Calculated properties

RbBr [Pm-3m], (001) biaxial strain, ε = +1% | LDA | cell volume per atom: 32 Å3/atom [measured: unstrained RbBr (Fm-3m): volume 40.65 Å³/atom (diffraction)]
SnPbO$_2$Se [P4/mmm] | PBE | cell volume per atom: 19 Å3/atom